Computed values

Compound; Symmetry; System; Method; Magnetic moment [μB/atom]; measured
Li2FeCoO4; C2/m; (010) surface, 4.2 Å film; PBE+U; 0.88; -
orthorhombic HfVO4; F222; -; GGA-PBEsol; 0.16; -
monoclinic VNbO4; P2_1/c; -; GGA-PBE; 0.33; -
B2 NiMn; -; (1 1 0) surface plane, 8.1 Å film; GGA-PBEsol; 2.14; -
orthorhombic MoFe2B4; Immm; (0 0 1) surface plane, 12.5 Å film; WC; 0.34; -
trigonal TiCrSe2; P-3m1; (11-20) surface plane, 7.1 Å film; DFT-LDA; 0.98; -
CdI2-type iron(II) bromide; P-3m1; -; DFT-LDA; 1.33; saturation moment per atom 1.416 μB (in a saturating field, 4.2 K, magnetization above the metamagnetic transition at 3.15 T)
monoclinic Mn2SiGe; P2_1; (1 0 0) surface plane, 9.2 Å film; GGA-PBE; 0.84; -
L12 Ni3Fe; -; (1 1 1) surface plane, 4.1 Å film; GGA-PBE; 1.21; -
tetragonal NaMnP; P4/nmm; -; GGA-PBE; 0.46; -
hexagonal manganese bismuth; P6_3/mmc; -; MS2; 1.78; saturation moment per atom 1.98 μB (NiAs type, annealed above 200 C)
tetragonal RuFe2Ni; P4/mmm; (1 1 0) surface plane, 6.3 Å film; r²SCAN; 2.04; -
L12 AlCo3; -; -; GGA-PBE; 0.96; -
monoclinic Fe4B3; C2/c; -; r²SCAN; 1.19; -
orthorhombic WHfMoReSe8; Pmm2; -; GGA-PBE; 0.01; -
tetragonal ZnCuF4; I4/mcm; -; HSE; 0.17; -